{"compound": "PNbSe4", "space_group": "Cmmm", "method": "DFT (PBE)", "atomic volume [Å³/atom]": 23.6}
{"compound": "CaAgGe", "space_group": "P-62m", "system": "+0.5% biaxial strain in the (0001) plane", "method": "r2SCAN meta-GGA", "atomic volume [Å³/atom]": 21.6}
{"compound": "In2O", "space_group": "Pn-3m", "method": "PBE+D3(BJ)", "atomic volume [Å³/atom]": 22.1}
{"compound": "LaFe2Ge2", "space_group": "I4/mmm", "method": "SevenNet-0 (machine-learned potential)", "atomic volume [Å³/atom]": 17.7}
{"compound": "WSSe", "space_group": "P-6m2", "system": "+3% equibiaxial strain in (0001)", "method": "PBE+D3(BJ)", "atomic volume [Å³/atom]": 19.5}
{"compound": "B2NP", "space_group": "C2/m", "method": "rev-vdW-DF2", "atomic volume [Å³/atom]": 12.2}
{"compound": "In3AlP2As2", "space_group": "Pmm2", "method": "PBE+D3(BJ)", "atomic volume [Å³/atom]": 25.4}
{"compound": "M'-YTaO4", "system": "-0.8% equibiaxial strain in (001)", "experiment": "unstrained YTaO4 (P2/c): volume = 12.25 Å³/atom (diffraction)", "method": "DFT (PBE)", "atomic volume [Å³/atom]": 12.5}
{"compound": "RbCdF3", "space_group": "Pm-3m", "method": "SevenNet-0 (machine-learned potential)", "atomic volume [Å³/atom]": 18.3}
{"compound": "PdIr", "space_group": "R-3m", "system": "-1.2% equibiaxial strain in (0001)", "method": "DFT (PBEsol)", "atomic volume [Å³/atom]": 14.0}
{"compound": "CsSnIBr2", "space_group": "P4/mmm", "system": "-1% uniaxial strain along [110]", "method": "DFT-LDA", "atomic volume [Å³/atom]": 39.6}
{"compound": "In3Al4P4As3", "space_group": "R3m", "method": "MACE-MPA-0 (machine-learned potential)", "atomic volume [Å³/atom]": 24.2}
{"compound": "Y2Ga2AlInN6", "space_group": "P1", "system": "-1.5% uniaxial strain along [001]", "method": "DFT-LDA", "atomic volume [Å³/atom]": 13.3}
{"compound": "HfZrO4", "space_group": "P-4m2", "method": "DFT (PBE)", "atomic volume [Å³/atom]": 11.4}
{"compound": "sphalerite (ZnS)", "system": "at a pressure of 6 GPa", "experiment": "ZnS (F-43m) at ambient pressure: volume = 19.84 Å³/atom (diffraction)", "method": "MACE-MPA-0 (machine-learned potential)", "atomic volume [Å³/atom]": 18.8}
{"compound": "Cu2FeSnS4", "space_group": "Fmm2", "system": "+1.5% equibiaxial strain in (001)", "experiment": "unstrained Cu2FeSnS4 (P-42m): volume = 19.84 Å³/atom (diffraction)", "method": "DFT (PBE)", "atomic volume [Å³/atom]": 20.3}
{"compound": "Mg5S3Se2", "space_group": "R3m", "method": "DFT (PBEsol)", "atomic volume [Å³/atom]": 24.0}
{"compound": "TiTaNbCo9", "space_group": "Amm2", "system": "+1% strain applied along the [100] axis", "method": "DFT (PBE)", "atomic volume [Å³/atom]": 11.9}
{"compound": "InGa4Sb5", "space_group": "Cm", "method": "DFT (PBEsol)", "atomic volume [Å³/atom]": 29.7}
{"compound": "TaMoCo6", "space_group": "P4/mmm", "method": "DFT (PBEsol)", "atomic volume [Å³/atom]": 11.3}
{"compound": "TiTaNbN3", "space_group": "Imm2", "system": "-0.5% strain applied along the [010] axis", "method": "PET-MAD-S 1.6 (machine-learned potential)", "atomic volume [Å³/atom]": 10.3}
{"compound": "GaAlN2", "space_group": "P3m1", "system": "-2% biaxial strain in the (0001) plane", "method": "DFT (PBE)", "atomic volume [Å³/atom]": 10.9}
{"compound": "MgCdSn4O6", "space_group": "P3m1", "method": "revPBE", "atomic volume [Å³/atom]": 19.0}
{"compound": "Sr2ZrTiO6", "space_group": "P4mm", "method": "DFT (PBEsol)", "atomic volume [Å³/atom]": 13.1}
{"compound": "TaNbV2O10", "space_group": "Pm", "system": "-1.2% biaxial strain in the (100) plane", "method": "PET-OMAD-S (machine-learned potential)", "atomic volume [Å³/atom]": 12.8}
{"compound": "rammelsbergite (NiAs2)", "space_group": "Pnnm", "experiment": "volume = 16.29 Å³/atom (diffraction)", "method": "PET-OMat-S (machine-learned potential)", "atomic volume [Å³/atom]": 16.6}
{"compound": "HfSi2N4", "space_group": "Cc", "method": "SevenNet-0+D3(BJ) (machine-learned potential)", "atomic volume [Å³/atom]": 10.7}
{"compound": "Cu4BN2Cl", "space_group": "P4/mmm", "method": "MACE-MPA-0 (machine-learned potential)", "atomic volume [Å³/atom]": 12.6}
{"compound": "rock-salt RbCl", "space_group": "Fm-3m", "system": "at 1 GPa", "experiment": "RbCl (Fm-3m) at ambient pressure: volume = 35.60 Å³/atom (diffraction)", "method": "PET-OMat-S (machine-learned potential)", "atomic volume [Å³/atom]": 35.4}
{"compound": "TiPdTe4", "space_group": "P2/m", "method": "rVV10", "atomic volume [Å³/atom]": 27.8}
{"compound": "Nb4CN3", "space_group": "P3m1", "system": "P3m1 order with 12% unlike pairs", "method": "DFT-LDA", "atomic volume [Å³/atom]": 10.7}
{"compound": "CdZn3O4", "space_group": "R3m", "system": "-1.5% biaxial strain in the (0001) plane", "method": "DFT (PBEsol)", "atomic volume [Å³/atom]": 12.6}